MgLi2SiS4 [Aem2] by PBEsol → cell volume per atom 20.2 Å³/atom
NbRuCo2 [Amm2] by r2SCAN → cell volume per atom 12.8 Å³/atom
CsBaAs [P-62m] by r2SCAN → cell volume per atom 40.0 Å³/atom
Nb2SnReSe8 [Cm], +1.5% uniaxial strain parallel to [010] by r2SCAN+rVV10 → cell volume per atom 22.9 Å³/atom
CoNi4Au3 [Cmmm] by r2SCAN → cell volume per atom 13.3 Å³/atom
GeH3BCl5PSi [P21/m], at 1 gigapascals by r2SCAN+rVV10 → cell volume per atom 21.3 Å³/atom
O3-NaRhO2 [R-3m] by PBEsol → cell volume per atom 10.7 Å³/atom [measured: volume 10.75 Å³/atom (diffraction)]
ordered Sn0.5Ge0.5 [Amm2], -0.5% uniaxial strain parallel to [100] by GFN1-xTB (tight binding) → cell volume per atom 20.1 Å³/atom
Ti5CrMn6 [Immm], at 10 gigapascals by PBEsol → cell volume per atom 11.8 Å³/atom
Ni6Al5Ga [Cmmm] by r2SCAN → cell volume per atom 11.8 Å³/atom
NaAuS [P63/mmc] by LDA → cell volume per atom 19.6 Å³/atom
trimanganese silicide [Pm-3n] by r2SCAN (remark: doubtful) → cell volume per atom 11.3 Å³/atom [measured: Mn3Si (Fm-3m): volume 11.67 Å³/atom (diffraction)]
ordered Al0.25In0.25Ga0.5P0.25Sb0.75 [P1], P1 chemical order, 83% hetero-pairs by LDA → cell volume per atom 27.1 Å³/atom
ordered Cd0.6Zn0.4Te [Cm], -0.8% isotropic strain within the (100) plane by PET-OMAD-S (machine-learned potential) → cell volume per atom 31.3 Å³/atom
Zn2In2S5 [R3m], -2.25% biaxial strain in the (11-20) plane by r2SCAN+D3(BJ) → cell volume per atom 21.2 Å³/atom [measured: unstrained Zn2In2S5 (R3m): volume 22.00 Å³/atom (diffraction)]
CdH12TeO9 [R3] by MACE-MPA-0 (machine-learned potential) → cell volume per atom 9.8 Å³/atom
CuAgCdSiSe2Te2 [C2] by HSE06 → cell volume per atom 27.0 Å³/atom
InAl5NAs5 [P3m1] by r2SCAN → cell volume per atom 21.6 Å³/atom
FeCo5Cd2 [I4/mmm] by PBEsol → cell volume per atom 12.6 Å³/atom
krypton [P63/mmc], at 1 gigapascals by r2SCAN+D3(BJ) → cell volume per atom 39.0 Å³/atom
Hf3SeTe5 [P3m1] by r2SCAN+D3(BJ) → cell volume per atom 29.8 Å³/atom
Pd6NiGa [P4/mmm] by optPBE-vdW → cell volume per atom 14.8 Å³/atom
Dy2CuGa [P4/mmm], -0.75% uniaxial strain parallel to [001] by HSE06 (remark: not the ground state) → cell volume per atom 22.0 Å³/atom
Fe3Pt2PdNi6 [Pmm2], at 5 gigapascals by PBEsol → cell volume per atom 11.6 Å³/atom
MgCN2 [R-3m], -1% uniaxial strain along [0001] by rev-vdW-DF2 → cell volume per atom 10.8 Å³/atom
VReSe4 [Cm], at 2 GPa by rVV10 → cell volume per atom 20.1 Å³/atom
CoPd5 [R32] by r2SCAN → cell volume per atom 14.6 Å³/atom
LiZn2ScO4 [Aem2] by MACE-MPA-0 (machine-learned potential) → cell volume per atom 12.5 Å³/atom
Fe3Ge [Fm-3m], +1% uniaxial strain along [111] by PBEsol → cell volume per atom 11.2 Å³/atom [measured: unstrained Fe3Ge (P63/mmc): volume 12.21 Å³/atom (diffraction)]
NbAl3CN3 [P3m1] by PET-OMat-S (machine-learned potential) → cell volume per atom 9.6 Å³/atom
Cd7Cu [Cmmm] by HSE06 → cell volume per atom 21.2 Å³/atom
ordered Mg0.25Zn0.75S0.625Se0.375 [P3m1] by r2SCAN → cell volume per atom 21.5 Å³/atom